DFT results

Zr<sub>3</sub>Ga<sub>3</sub>Al (001) [C2/m, no. 12] (film thickness 12.6 Å) was studied in DFT-HSE06, where its calculated band gap equals 0.00 eV.

Within HSE12s, BaPdZn<sub>2</sub> (11-20) [R3m, no. 160] (film thickness 6.6 Å) is found to have a calculated band gap of 0.00 eV.

Within HSE12, Y<sub>6</sub>C<sub>2</sub>PS<sub>3</sub> (010) [C2/m, no. 12] (film thickness 11.3 Å) is found to have a calculated band gap of 0.00 eV.

Rb<sub>2</sub>ReI<sub>6</sub> (111) [Fm-3m, no. 225] (film thickness 19.4 Å) was studied in HSE12 (remark: not the ground state), where its calculated band gap equals 2.51 eV.

Within DFT-r2SCAN, BaSrSb<sub>2</sub>O<sub>7</sub> [Amm2, no. 38] is found to have a calculated band gap of 0.00 eV.

CaLa<sub>2</sub>Cu<sub>2</sub>O<sub>6</sub> (101) [I4/mmm, no. 139] (film thickness 3.7 Å) was studied in DFT-HSE06, where its calculated band gap equals 0.00 eV.

Within DFT-HSE06, Mg<sub>2</sub>AgInS<sub>4</sub> [Cm, no. 8] is found to have a calculated band gap of 1.76 eV.

Within PBEsol+DMFT, Zr<sub>2</sub>Fe<sub>3</sub>Si (10-10) [P6<sub>3</sub>/mmc, no. 194] (film thickness 4.3 Å) is found to have a calculated band gap of 0.00 eV.

Ti6Ga2C [Fm-3m] was studied in DFT-HSE06, where its calculated band gap equals 0.00 eV.

Within DFT-HSE06, Rh<sub>3</sub>Sn [Fmmm, no. 69] is found to have a calculated band gap of 0.00 eV.

Mo [Im-3m] was studied in DFT-r2SCAN, where its calculated band gap equals 0.00 eV. When Mo (Im-3m) is measured, the band gap is 0 eV (a metal, no gap).

MgSc<sub>2</sub>MnO<sub>6</sub> (11-20) [R-3, no. 148] (film thickness 5.3 Å) was studied in HSEsol, where its calculated band gap equals 2.80 eV.

Within DFT-PBEsol, Mg<sub>5</sub>SSe<sub>4</sub> (010) [Immm, no. 71] (film thickness 5.4 Å) is found to have a calculated band gap of 2.40 eV.

Within HISS, a (001) film of Mg<sub>6</sub>Pt<sub>5</sub>Ag (film thickness ca. 14 Å, Miller indices {101} in the underlying tetragonal lattice, In substitution at the outermost Mg positions) is found to have a calculated band gap of 0.00 eV.

Ta<sub>5</sub>WC<sub>6</sub> (100) [C2/m, no. 12] (film thickness 14.1 Å) was studied in DFT-HSE06, where its calculated band gap equals 0.00 eV.

Cd<sub>3</sub>Zn<sub>2</sub>S<sub>3</sub>Se<sub>2</sub> [Imm2, no. 44] was studied in DFT-HSE06, where its calculated band gap equals 1.93 eV.

Rb<sub>2</sub>CuAuCl<sub>2</sub>Br<sub>4</sub> (100) [I4/mmm, no. 139] (film thickness 7.4 Å) was studied in HISS, where its calculated band gap equals 1.85 eV.

The (010) surface of Hf2NbVN4 [Cm] (4.7 Å film) was studied in DFT-r2SCAN, where its calculated band gap equals 0.00 eV.

Mg2La3In [P4/mmm] was studied in MS1, where its calculated band gap equals 0.00 eV.

Within DFT-PBEsol, Y2Ru3Ni [R-3m] is found to have a calculated band gap of 0.00 eV.

Within DFT-HSE06, Zr<sub>5</sub>NbB<sub>5</sub> [C2/m, no. 12] is found to have a calculated band gap of 0.00 eV.

MgHgS<sub>2</sub> (010) [Pna2<sub>1</sub>, no. 33] (film thickness 4.1 Å) was studied in DFT-HSE06, where its calculated band gap equals 3.32 eV.

Within HSE12s, a (001) film of PdIn (around 10 Å in thickness) is found to have a calculated band gap of 0.00 eV.

Within optB88-vdW, Sn<sub>6</sub>Ge<sub>2</sub>Te<sub>3</sub>Se<sub>5</sub> [I4/mmm, no. 139] is found to have a calculated band gap of 0.00 eV.